{"compound": "PbSi3", "space_group": "P-4m2, no. 115", "method": "r²SCAN", "calculated bandgap energy [eV]": 0.0}
{"compound": "pyrochlore O7Sm2Zr2", "method": "r2SCANh", "remark": "4f levels left out", "calculated bandgap energy [eV]": 4.7}
{"compound": "Pb4SnTe5", "space_group": "R-3m, no. 166", "method": "HSE06", "calculated bandgap energy [eV]": 0.9, "lab value": "Pb0.8Sn0.2Te (alloy, Fm-3m): band gap 0.21 eV (300 K, p-type, electrolyte contact, near-surface region, capacitance-voltage extrapolation)"}
{"compound": "ordered In0.5Al0.5N", "space_group": "Pna2_1, no. 33", "method": "DD-r2SCANH with spin-orbit coupling", "calculated bandgap energy [eV]": 3.3, "lab value": "In0.5Al0.5N (alloy, wurtzite, P63mc): optical gap 2.56 eV (film, sputtered on sapphire, degenerate n-type 10^20-10^21 cm-3, Burstein-Moss shifted)"}
{"compound": "DyO4Pa", "space_group": "I4_1/amd, no. 141", "method": "r²SCAN", "remark": "4f levels left out", "calculated bandgap energy [eV]": 3.2}
{"compound": "Ge2Mn6Sn4Y", "space_group": "P6/mmm, no. 191", "method": "r²SCAN", "calculated bandgap energy [eV]": 0.0}
{"compound": "Sr3InRhO6", "space_group": "R-3c", "method": "HSE06", "calculated bandgap energy [eV]": 3.4}
{"compound": "As2Fe", "space_group": "Pnnm, no. 58", "method": "HSE06", "calculated bandgap energy [eV]": 1.3, "lab value": "band gap 0.22 eV (marcasite/loellingite type, thermal gap, from slope Eg/2kT, intrinsic above 170 K, resistivity vs temperature)"}
{"compound": "CdZn3S4", "space_group": "P-43m", "method": "TASK", "calculated bandgap energy [eV]": 3.4, "lab value": "Cd0.25Zn0.75S (alloy, P63mc): band gap 3.2 eV (film, optical absorption)"}
{"compound": "IrO4Y", "space_group": "P2_1/c, no. 14", "method": "r²SCAN", "calculated bandgap energy [eV]": 0.2}
{"compound": "AgGaTe3Zn", "space_group": "Cm, no. 8", "method": "r²SCAN", "calculated bandgap energy [eV]": 0.5}
{"compound": "C2Nb3", "space_group": "R-3m, no. 166", "method": "r²SCAN", "calculated bandgap energy [eV]": 0.0}
{"compound": "LaO6ScTe", "space_group": "P312, no. 149", "method": "r²SCAN", "calculated bandgap energy [eV]": 3.9}
{"compound": "CaCu2", "space_group": "Fd-3m, no. 227", "method": "r²SCAN", "calculated bandgap energy [eV]": 0.0}
{"compound": "Ruddlesden-Popper Ba2SnO4", "space_group": "I4/mmm", "method": "an optimally tuned hybrid with spin-orbit coupling", "calculated bandgap energy [eV]": 5.0}
{"compound": "Br4Ca", "space_group": "C2/m, no. 12", "method": "HSE06", "calculated bandgap energy [eV]": 3.2}
{"compound": "InO3Pr perovskite", "method": "r2SCAN+rVV10", "remark": "4f levels left out", "calculated bandgap energy [eV]": 3.4}
{"compound": "Cu3Te3Y", "space_group": "R-3, no. 148", "method": "HSE06", "calculated bandgap energy [eV]": 1.3, "lab value": "Cu3Te3Y (trigonal, P-3): band gap 0.72 eV (thermal gap from conductivity)"}
{"compound": "Bi2MnY6", "space_group": "P-62m, no. 189", "method": "r2SCAN+rVV10", "calculated bandgap energy [eV]": 0.0}
{"compound": "F7KSnZr", "space_group": "Pmna, no. 53", "system": "start: r²SCAN", "method": "GW (G0W0@r2SCAN)", "calculated bandgap energy [eV]": 7.4}
{"compound": "cubic double perovskite AlO6Sr2Ta", "method": "DD-RSH-CAM with spin-orbit coupling", "calculated bandgap energy [eV]": 6.5}
{"compound": "AgIn3As2Te2", "space_group": "P-4m2", "method": "HSEsol", "calculated bandgap energy [eV]": 0.4}
{"compound": "O4SnTi", "space_group": "I4_1md, no. 109", "method": "DD-RSH-CAM with spin-orbit coupling", "calculated bandgap energy [eV]": 4.5}
{"compound": "CuKSe3Zr", "space_group": "Cmcm, no. 63", "method": "HSE06", "calculated bandgap energy [eV]": 1.0, "lab value": "band gap 0.9 eV (powder, diffuse reflectance)"}